In the lab, LaTe (Fm-3m) shows a volume of 33.22 Å³/atom (diffraction). According to PET-MAD-S 1.6 (machine-learned potential), LaTe (space group P6_3mc) has a volume of 45.8 Å³ per atom.

Measurements on unstrained LaAgOS (P4/nmm) find a volume of 18.74 Å³/atom (diffraction). According to DFT-PBE, LaAgOS (space group P3m1) (-1.6% biaxial strain in the (0001) plane) has a volume of 21.8 Å³ per atom.

According to DFT-r2SCAN, YSc2GaN4 (space group I4/mmm) has a volume of 11.9 Å³ per atom.

According to PET-MAD-S 1.6 (machine-learned potential), Zn6S5Se (space group P3m1) has a volume of 20.1 Å³ per atom.

According to DFT-PBEsol, LaAgW2O8 (space group C2/m) (-2% biaxial strain in the (001) plane) has a volume of 13.4 Å³ per atom.

At the DFT-r2SCAN level, Ti2VTa2C5 (space group R-3m) (+0.75% biaxial strain in the (0001) plane) shows a volume of 10.4 Å³ per atom.

At the DFT-r2SCAN level, Cu2CoAl (space group P-3m1) (+1.5% uniaxial strain along [0001]) shows a volume of 12.3 Å³ per atom.

According to DFT-PBEsol, Zn3SeTe2 (space group P3m1) has a volume of 26.1 Å³ per atom.

According to DFT-PBE, ordered Si1.5Ge0.5C (space group P3m1) has a volume of 13.2 Å³ per atom.

In the lab, unstrained ZnGeN2 (Pna21) shows a volume of 11.40 Å³/atom (diffraction). According to DFT-PBEsol, ZnGeN2 (space group P3m1) (+2.25% biaxial strain in the (0001) plane) has a volume of 11.9 Å³ per atom.

According to r2SCAN+rVV10, InB3N4 (space group Imm2) (at 3 GPa) has a volume of 10.5 Å³ per atom.

When unstrained BiSbO4 (C2/c) is measured, the volume is 12.86 Å³/atom (293 K, diffraction). According to DFT-PBEsol, BiSbO4 (space group Cmmm) (-1.6% biaxial strain in the (001) plane) has a volume of 14.0 Å³ per atom.